CdAs2O6 (cadmium metaarsenate) (space group P-31m, #162), (11-20) face, thickness t = 4.9 Å | AM05 | calculated smallest direct gap 2.250 eV
BN (boron nitride) (space group F-43m, #216), (1 1 0) face, thickness t = 6.4 Å | HSE06@PBE | calculated smallest direct gap 4.084 eV; vs experiment: BN (hexagonal (layered), P63/mmc): smallest direct gap = 6.42 eV (film, 300 K, photocurrent excitation spectroscopy)
(11-20) ordered Ga0.75Al0.25P0.5As0.5 surface (space group R3m, #160), thickness t = 9.8 Å | HSE06+D3(BJ) | calculated smallest direct gap 1.984 eV
(0 0 1) rock-salt sodium fluoride surface (space group Fm-3m, #225), thickness t = 9.0 Å | GGA-PBE | calculated smallest direct gap 5.808 eV; vs experiment: bulk NaF (NaCl structure, Fm-3m): band gap = 11.6 eV
ScSbSe2Te (space group R3m, #160), 2D sheet, 3 ML | optB88-vdW (remark: doubtful: the gap is so narrow that the bands may be crossed or inverted) | calculated smallest direct gap 0.067 eV
(11-20) ordered InP0.5As0.5 surface (space group P3m1, #156), thickness t = 8.4 Å | HSE06@PBE | calculated smallest direct gap 1.895 eV
GeSb2Te4 (GST124) (space group R3m, #160), 2D sheet, 1L nanosheet | HSE06 hybrid DFT | calculated smallest direct gap 0.716 eV
LuAgSe2 (space group P212121, #19) | HSE06@PBE | calculated smallest direct gap 2.195 eV